Simulation summary

At the r²SCAN level, the (112̄0) surface of PtCoO₂ delafossite (4.2 Å thick) shows a work function Φ of 4.72 eV. At the GGA-PBEsol level, Ta5Nb (P2/m) shows an a of 2.842 Å, a cell parameter along the b axis of 4.632 Å, a unit cell dimension c of 8.048 Å, a density ρ of 15.63 g/cm^3, an average nearest-neighbour interatomic distance of 2.828 Å and a cell angle beta (conventional cell) of 90.03 degrees. According to GGA-PBE, a (010) surface slab of CoB (cobalt monoboride) (thickness ≈ 11 Å) has a computed E_gap of 0.00 eV. According to DFT-LDA, the (111) surface of fluorite-type cobalt disilicide (Fm3̄m) (15.3 Å thick) has a DOS within ~0.2 eV of E_F of 0.461 states/eV per atom. At the GGA-PBE level, pyrite-type iron ditelluride shows an a of 6.266 Å, a density ρ of 8.396 g/cm^3, an average nearest-neighbour interatomic distance of 2.587 Å and an average distance between Te and its 4 nearest neighbours of 2.654 Å. Experiment gives FeTe2 (Pa-3) a = 6.294 Å. Experiment gives FeTe2 (frohbergite, Pnnm) a density of 8.094 g/cm³ (X-ray). According to DFT-LDA, a Fe-on-Al substitution in AlGaP₂ (P4̄m2) (with 25% iron) has an a of 3.786 Å, a unit cell dimension c of 5.342 Å, an average distance from the impurity site to the 4 nearest atoms of 2.158 Å and a relative change in volume per atom of -3.500 %. At the PET-MAD-S 1.6 (machine-learned potential) level, substitutional As in gray antimony (Sb) (1 out of 32) shows a substitution energy E_sub of 0.11 eV. According to GGA-PBEsol, AuCuSn₂ (P3̄m1) has an a of 4.226 Å, a unit cell dimension c of 5.250 Å, a density ρ of 10.18 g/cm^3, an average nearest-neighbour interatomic distance of 2.671 Å and a shortest interatomic contact of 2.625 Å. Experiment gives it a = 4.26, c = 5.269 Å (single crystal, X-ray diffraction). At the GGA-PBE level, LuNi₂B₂C (lutetium nickel borocarbide) (I4/mmm) shows a DOS within ~0.2 eV of E_F of 0.496 states/eV per atom. According to r²SCAN, Al₃Ga₃P₂As₃Sb (Cm) has an average distance between Ga and its 4 nearest neighbours of 2.461 Å and an average distance between Al and its 4 nearest neighbours of 2.463 Å. According to PET-MAD-S 1.6+D3(BJ) (machine-learned potential), 3R-tungsten disulfide (R3m) has an atomic volume of 17.9 A^3/atom. Experimentally, it has a volume of 17.74 Å³/atom (diffraction). At the PBE+D3 level, InAlN₂ (Cm) shows a computed max. energy gap near E_F of 0.968 eV and a computed energy gap between occupied and unoccupied states of 0.968 eV. In the lab, Al0.5In0.5N (alloy, wurtzite, P63mc) shows an optical gap of 2.56 eV (film, sputtered on sapphire, degenerate n-type 10^20-10^21 cm-3, Burstein-Moss shifted). According to PET-MAD-S 1.6+D3(BJ) (machine-learned potential), a 2D form of β-gallium selenide (3 layers thick) has an energy of cleavage of 0.32 J/m2. According to GGA-PBEsol, the (110) surface of HfTiO₄ (hafnium titanate) (Pmc2₁) (10.7 Å thick) has an average nearest-neighbour interatomic distance of 1.872 Å, an extent of the slab's atomic coordinates along the surface normal of 9.362 Å and a shortest interatomic contact of 1.786 Å. At the r2SCAN+rVV10 level, the (100) surface of KLaTi2O6 (I-42m) (5.5 Å film) shows a VBM depth below vacuum of 5.29 eV. According to r²SCAN, Zn2ScInAl2O8 (C2/m) has a density ρ of 5.165 g/cm^3, an average nearest-neighbour interatomic distance of 1.962 Å, an a of 10.39 Å, a cell parameter along the b axis of 5.884 Å, a unit cell dimension c of 6.074 Å and a cell angle beta (conventional cell) of 125.2 degrees. According to GGA-PBEsol, a Zr-on-Hf substitution in Hf₂SiAs₃ (P4̄m2) (with 12.5% zirconium) has a DOS within ~0.4 eV of E_F of 0.291 states/eV per atom. At the PET-OMat-S (machine-learned potential) level, SnGeSbGaTe5 (P3m1) (remark: doubtful: it includes the strain energy of another functional's geometry) shows an enthalpy of mixing ΔH_mix from the P3m1 end members Ge₂SbGaTe₅ and Sn₂SbGaTe₅ of 2.220 meV per atom. According to PET-OMat-S (machine-learned potential), ZnCuCo₄S₈ (F4̄3m) has an atomic volume of 15.6 A^3/atom. According to r2SCAN+rVV10, P substituting for S (3-fold site) in Sb2S3 (C2/m) (1 in 18) (remark: doubtful: it includes the strain energy of another functional's geometry) has a substitution energy E_sub of 1.64 eV. According to GGA-PBE, Ag₂Bi₂TeSCl₄ (Amm2) (remark: doubtful: it includes the strain energy of another functional's geometry) has an enthalpy of mixing ΔH_mix from the Cmcm end members AgBiSCl₂ and AgBiTeCl₂ of -3.702 meV per atom. According to PW91, a Mg-on-Al substitution in zinc-blende aluminum phosphide (1 out of 16) (remark: doubtful: it includes the strain energy of another functional's geometry) has a substitution energy E_sub of 1.33 eV. At the HSE06@PBE level, the (0001) surface of α-quartz germanium dioxide (P3₁21) (11.2 Å thick) shows a VBM depth below vacuum of 9.65 eV. According to GGA-PBE, a Ga-on-Si substitution (site 2 of 2) in LuSi₂NbO₈ (I4̄m2) (1 out of 6) has a computed max. energy gap near E_F of 2.720 eV and a computed energy gap between occupied and unoccupied states of 0.000 eV.